rev-vdW-DF2 run on TaSn3S2Se6 (space group P3m1, no. 156), at 1.5 GPa finished: cell volume per atom = 23.4 Å³/atom
r2SCAN meta-GGA run on In3TeSeS2 (space group P-1, no. 2), P-1 order with 60% unlike pairs finished: cell volume per atom = 25.5 Å³/atom
GGA-PBEsol run on LaHfNO2 (space group Imma, no. 74), at 2.5 GPa finished: cell volume per atom = 13.4 Å³/atom
GGA-PBEsol run on Cu2NbVO6 (space group R3), -3% uniaxial strain along [0001] finished: cell volume per atom = 10.2 Å³/atom
MACE-MPA-0 (machine-learned potential) run on Rb5CuAs2 (space group R-3m, no. 166) finished: cell volume per atom = 35.9 Å³/atom
PET-MAD-S 1.6 (machine-learned potential) run on PtAgF6 (space group R-3, no. 148) finished: cell volume per atom = 13.7 Å³/atom
r2SCAN meta-GGA run on InMnGe (space group P4/nmm, no. 129) (remark: doubtful) finished: cell volume per atom = 19.1 Å³/atom
MACE-MPA-0 (machine-learned potential) run on Ir4HgTl3 (space group P4/mmm, no. 123) finished: cell volume per atom = 18.0 Å³/atom
GGA-PBEsol run on Ba3Nb2TiO9 (space group P-3m1, no. 164) finished: cell volume per atom = 13.2 Å³/atom
PET-OMat-S (machine-learned potential) run on TaVPd (space group P4mm, no. 99) finished: cell volume per atom = 15.7 Å³/atom
PET-OMat-S (machine-learned potential) run on Ag2CuSnTe4 (space group Aem2, no. 39) finished: cell volume per atom = 31.7 Å³/atom
PET-OMat-S (machine-learned potential) run on Sc4RhCu2In (space group R-3m, no. 166), at 8 GPa finished: cell volume per atom = 17.2 Å³/atom
GGA-PBEsol run on Sr2CuZn2Sb3 (space group P6_3/mmc, no. 194), at 1.5 GPa finished: cell volume per atom = 25.3 Å³/atom
r2SCAN meta-GGA run on Pb6CdS7 (space group I4/mmm, no. 139), -0.5% biaxial strain in the (001) plane finished: cell volume per atom = 25.8 Å³/atom
PET-OMat-S (machine-learned potential) run on InSnBi (space group P-43m, no. 215) finished: cell volume per atom = 33.1 Å³/atom
HSE03 run on α-Hg finished: cell volume per atom = 27.9 Å³/atom; vs experiment: volume = 23.35 Å³/atom (diffraction)
r2SCAN+D3(BJ) run on C6H16Al2Cl4N2 (space group P-1, no. 2) finished: cell volume per atom = 11.2 Å³/atom
r2SCAN meta-GGA run on VCu3 (space group P6_3/mmc, no. 194) (remark: not the ground state) finished: cell volume per atom = 12.4 Å³/atom
r2SCAN meta-GGA run on BeCd4S5 (space group I-4, no. 82), +1.5% biaxial strain in the (001) plane finished: cell volume per atom = 22.9 Å³/atom
DFT-LDA run on SrMnSb2 (space group P4/nmm) finished: cell volume per atom = 25.1 Å³/atom
r2SCAN meta-GGA run on SrCaB4C4 (space group P4/mcc) finished: cell volume per atom = 11.3 Å³/atom
optB88-vdW run on pyrite-type PtP2 (space group Pa-3) finished: cell volume per atom = 16.1 Å³/atom; vs experiment: volume = 15.40 Å³/atom (diffraction)
DFT-LDA run on Cs2TlCl5 (space group I4mm, no. 107), +1.5% uniaxial strain along [110] finished: cell volume per atom = 32.2 Å³/atom; vs experiment: unstrained Cs2TlCl5 (Pnma): volume = 32.49 Å³/atom (diffraction)
GGA-PBEsol run on PtAuAg10 (space group Cm, no. 8), +0.8% uniaxial strain along [010] finished: cell volume per atom = 16.5 Å³/atom